When Zr at the Ta position in TaWSi4 (C2/m, #12) (1 in 6) is calculated with r²SCAN+rVV10, the density of electronic states g(E) within roughly 0.4 eV on either side of the Fermi level is 0.234 states/eV per atom. We ran DFT-PBEsol on Ga substituting for Si (next to 2 Nb, 6 Si and 4 Ta) in NbTaSi2 (Pmm2) (25% Ga) and found that its density of electronic states g(E) within roughly 0.4 eV on either side of the Fermi level is 0.420 states/eV per atom. When a neutral In-site vacancy in In2MnFeO6 (P-6m2, #187) (30-atom cell) is calculated with DFT-PBE (remark: not the ground state), the density of electronic states g(E) within roughly 0.4 eV on either side of the Fermi level is 0.235 states/eV per atom, the spin polarization near the Fermi level is 5.67 %, the net spin magnetisation per cell is 21.51 μ_B and the largest on-site spin moment is 2.851 μ_B. When Cd substituting for In in Ti2InC (P63/mmc) (1 in 8) is calculated with r²SCAN+SOC, the density of electronic states g(E) within roughly 0.4 eV on either side of the Fermi level is 0.371 states/eV per atom. When a neutral Cd-site vacancy (4-fold site) in CsCd4As3 (R-3m, #166) (32-atom cell) is calculated with r²SCAN+SOC, the density of electronic states g(E) within roughly 0.4 eV on either side of the Fermi level is 0.321 states/eV per atom. We ran SCAN on Hf substituting for V in VGe3 (Pm-3n) (25% Hf) and found that its density of electronic states g(E) within roughly 0.4 eV on either side of the Fermi level is 0.516 states/eV per atom, its spin polarization near the Fermi level is -2.18 %, its net spin magnetisation per cell is 7.012 μ_B and its largest on-site spin moment is 2.043 μ_B. When NiFe (R-3m, #166) is calculated with DFT-PBEsol, the density of electronic states g(E) within roughly 0.4 eV on either side of the Fermi level is 1.081 states/eV per atom, the spin polarization near the Fermi level is -38.05 % and the largest on-site spin moment is 2.424 μ_B. Experiment gives NiFe (alloy, Fm-3m) an ordered moment of 2.6 μB (for Fe, neutron diffuse scattering). When TaCrN2 (P3m1) is calculated with optB86b-vdW, the density of electronic states g(E) within roughly 0.4 eV on either side of the Fermi level is 0.562 states/eV per atom, the spin polarization near the Fermi level is 4.18 % and the largest on-site spin moment is 1.724 μ_B. We ran DFT-r2SCAN on P at the C position in TiZrCN (R3m, #160) (1 in 7) and found that its density of electronic states g(E) within roughly 0.4 eV on either side of the Fermi level is 0.303 states/eV per atom. We ran PW91 on a neutral O interstitial in hexagonal close-packed ruthenium metal (36-atom cell) and found that its density of electronic states g(E) within roughly 0.4 eV on either side of the Fermi level is 0.856 states/eV per atom. We ran DFT-PBEsol on N at the S position (site 1 of 4) in TaMo3S8 (P-6m2, #187) (12.5% N) and found that its density of electronic states g(E) within roughly 0.4 eV on either side of the Fermi level is 0.063 states/eV per atom. When Ta at the Hf position in HfZrTi2N4 (I4/mmm, #139) (1 in 4) is calculated with DFT-PBEsol, the density of electronic states g(E) within roughly 0.4 eV on either side of the Fermi level is 0.416 states/eV per atom. When a neutral Nb-site vacancy in NbSiC2 (R3m, #160) (28-atom cell) is calculated with revPBE (remark: doubtful), the density of electronic states g(E) within roughly 0.4 eV on either side of the Fermi level is 0.269 states/eV per atom. We ran DFT-PBEsol on SrNbRu2Si2 (P4mm) and found that its density of electronic states g(E) within roughly 0.4 eV on either side of the Fermi level is 0.786 states/eV per atom. We ran DFT-PBEsol on Ru2Ni3PtAl6 (Cm, #8) and found that its density of electronic states g(E) within roughly 0.4 eV on either side of the Fermi level is 0.395 states/eV per atom and its mixing energy relative to RuNi2Al3 and RuPt2Al3 in the Cmmm structure is 4.649 meV/atom. We ran revTPSS on Ta6NbC7 (R-3m, #166) and found that its density of electronic states g(E) within roughly 0.4 eV on either side of the Fermi level is 0.315 states/eV per atom.